Calculated properties

crystal & symmetry & case & lab value & theory & remark & result \\
\hline
FeAl (iron monoaluminide) & Pm-3m & - & ordered moment = 0 μB (for Fe) & r2SCAN meta-GGA & - & N(E) within ~0.4 eV of EF 1.026 states/eV per atom; spin polarization around the Fermi energy -79.30 %; maximum site-projected spin moment 0.835 μ_B \\
Pd8AgZn2 & C2/m & neutral vacant palladium site (site 2 of 4), 33-atom supercell & - & r2SCAN meta-GGA & - & N(E) within ~0.4 eV of EF 0.762 states/eV per atom \\
Mg4RhAg3 & P4/mmm & - & - & OFR2 & - & N(E) within ~0.4 eV of EF 0.305 states/eV per atom \\
ZrTi4NbN6 & P3m1 & neutral Zr-on-Nb antisite, 48-atom cell & - & vdW-DF2 & doubtful: the cells may differ in a second way, such as a distortion that only some of them made, so their differences needn't come from the stated change & N(E) within ~0.4 eV of EF 0.425 states/eV per atom \\
U2Co2In & P4/mbm & - & - & SG4 & - & N(E) within ~0.4 eV of EF 2.012 states/eV per atom \\
CrPd6In & Pmmm & aluminum-on-indium substitution, 1 out of 4 & - & DFT (PBEsol) & - & N(E) within ~0.4 eV of EF 0.935 states/eV per atom; M_tot per cell 0.000 μ_B; maximum site-projected spin moment 2.817 μ_B \\
HfNbO4 & P-421m & neutral vacant oxygen site (next to 2 Hf and 1 Nb), 24-atom supercell & - & HISS+SOC & doubtful: the run may have ended in a false, metastable or unconverged electronic or spin state & N(E) within ~0.4 eV of EF 0.255 states/eV per atom \\
Cu3BiS4 & I-42m & - & - & r2SCAN meta-GGA & - & N(E) within ~0.4 eV of EF 0.586 states/eV per atom \\
In2AlN2As & Imm2 & - & - & vdW-DF2 & - & N(E) within ~0.4 eV of EF 0.045 states/eV per atom \\
Zn7Al & P-6m2 & cadmium-on-zinc substitution (site 3 of 3), 1 out of 21 & - & r2SCAN+SOC & - & N(E) within ~0.4 eV of EF 0.205 states/eV per atom \\
Ni3Cu2Al & P-3 & neutral H interstitial, 36-atom cell & - & DFT (PBEsol) & - & N(E) within ~0.4 eV of EF 0.814 states/eV per atom \\
KBaTa2O6 & Fm-3m & - & - & HSE06 hybrid DFT & - & N(E) within ~0.4 eV of EF 0.156 states/eV per atom \\
Nb3CoC4 & Pm-3m & - & - & r2SCAN meta-GGA & - & N(E) within ~0.4 eV of EF 0.348 states/eV per atom; spin polarization around the Fermi energy 10.89 %; polycrystalline shear modulus in the Voigt-Reuss-Hill approximation 181.4 GPa; Hill Young's modulus EH 451.3 GPa; maximum site-projected spin moment 1.276 μ_B; ν_VRH 0.244 \\
Ti2W4CN5 & P3m1 & neutral vacant tungsten site (site 3 of 4), 48-atom supercell & - & HSE12s & - & N(E) within ~0.4 eV of EF 0.346 states/eV per atom \\
Mg3Y3PdCuAl & P3 & neutral magnesium self-interstitial, 27-atom supercell & - & HSE12 & - & N(E) within ~0.4 eV of EF 0.488 states/eV per atom \\
VB (vanadium monoboride) & Pnma & neutral interstitial nitrogen, 32-atom supercell & - & r2SCAN-L & - & N(E) within ~0.4 eV of EF 0.357 states/eV per atom \\
SrSn4 & C2/c & lead-on-tin substitution (11-fold site), 1 out of 24 & - & LAK & - & N(E) within ~0.4 eV of EF 0.436 states/eV per atom \\
ScZr4N & P-1 & neutral vacant zirconium site (14-fold site), 36-atom supercell & - & r2SCAN+SOC & - & N(E) within ~0.4 eV of EF 0.939 states/eV per atom \\
Hf4TiC2N3 & Immm & S substituting for C, 1 in 6 & - & HSE06 hybrid DFT & - & N(E) within ~0.4 eV of EF 0.268 states/eV per atom \\
K2NiF4-type distrontium ruthenate & - & chlorine-on-oxygen substitution (next to 1 Ru), 1 out of 20 & - & DFT (PBEsol) & - & N(E) within ~0.4 eV of EF 0.464 states/eV per atom \\
NiBiSe & P213 & neutral bismuth antisite on the nickel site, 24-atom supercell & - & DFT (PBEsol) & - & N(E) within ~0.4 eV of EF 0.435 states/eV per atom \\
K3ScTa2O9 & P-3m1 & - & - & optB88-vdW & - & N(E) within ~0.4 eV of EF 0.540 states/eV per atom \\
Ta3Nb3W2C4 & P3m1 & boron-on-carbon substitution (next to 3 Nb and 3 W), 1 out of 16 & - & HSE06 hybrid DFT & - & N(E) within ~0.4 eV of EF 0.279 states/eV per atom \\
SnSi6CGe6 & Cm & As substituting for Ge (site 6 of 6), 1 in 18 & - & DFT-LDA & - & N(E) within ~0.4 eV of EF 0.079 states/eV per atom \\
Cu3Sn2Bi & P63/mmc & - & - & DFT (PBEsol) & - & N(E) within ~0.4 eV of EF 0.393 states/eV per atom \\
tau-manganese aluminum & - & silver-on-manganese substitution, 1 out of 16 & - & HSE06 hybrid DFT & - & N(E) within ~0.4 eV of EF 0.353 states/eV per atom; spin polarization around the Fermi energy -35.98 %; maximum site-projected spin moment 4.009 μ_B \\
MoVS3Te & P-6m2 & neutral S vacancy (site 3 of 3), 36-atom cell & - & rVV10 & - & N(E) within ~0.4 eV of EF 0.417 states/eV per atom; spin polarization around the Fermi energy -13.44 %; M_tot per cell 3.111 μ_B; maximum site-projected spin moment 0.706 μ_B \\
A15 W3Si & - & germanium-on-silicon substitution, 25% Ge doping & - & r2SCAN+SOC & - & N(E) within ~0.4 eV of EF 0.417 states/eV per atom \\
Mn2CoGa & F-43m & germanium-on-gallium substitution, 1 out of 8 & - & r2SCAN meta-GGA & - & N(E) within ~0.4 eV of EF 0.358 states/eV per atom; spin polarization around the Fermi energy 17.78 %; M_tot per cell 65 μ_B; maximum site-projected spin moment 3.611 μ_B \\
Sr2Ni6Sn & C2/m & - & - & optB86b-vdW & - & N(E) within ~0.4 eV of EF 1.174 states/eV per atom \\
HfZr3Bi4 & Pmmn & neutral vacant zirconium site (next to 6 Bi, 1 Hf and 3 Zr), 32-atom supercell & - & rVV10 & - & N(E) within ~0.4 eV of EF 0.637 states/eV per atom \\
Sc2Ga8Al & P4/mmm & neutral aluminum antisite on the gallium site (site 3 of 3), 44-atom supercell & - & r2SCAN+SOC & - & N(E) within ~0.4 eV of EF 0.334 states/eV per atom \\